Computed values

PBEsol predicts that alpha-quartz SiO2 in P3121 (-1% uniaxial strain along [0001]) (remark: without LO-TO splitting) has a highest zone-center phonon of 1138 cm⁻¹. In experiments on unstrained SiO2 (P3221), the highest zone-centre phonon is 1157 cm⁻¹ (1.5 K, infrared reflectivity fit).

SCAN gives LuRbAsI in R3m, No. 160 (at p = 2 GPa) a volume of 32 Å³ per atom.

PBE predicts that ordered Sr0.5Ca0.5CoO2 in I4/mmm, No. 139 (ε_biax = +0.75% in the (110) plane) has a strain normal to the (110) plane of -0.551 %.

WC gives FeTe in P63/mmc, No. 194 (remark: doubtful: it includes the strain energy of another functional's geometry) a formation energy of 0.2 eV per atom.

PET-OMat-S (machine-learned potential) gives PtRuNi2Si4 in Pm (remark: without LO-TO splitting) a highest zone-center phonon of 424 cm⁻¹.

PBEsol predicts that SrC2-I (uniaxial [110] strain of +3%, laterally clamped) has an energy relative to the unstrained cell of 4.694 meV/atom and a uniaxial stress, positive in tension of 2.557 GPa.

PET-OMat-S (machine-learned potential) predicts that Ca3Y3Sn2 in Pmmm (remark: without LO-TO splitting) has a highest zone-center phonon of 217 cm⁻¹.

PBEsol predicts that NbScO4 in Pmn21, No. 31 (under uniaxial strain of -3% in the [001] direction) has an energy relative to the unstrained cell of 7.748 meV/atom and a uniaxial stress, positive in tension of -7.199 GPa.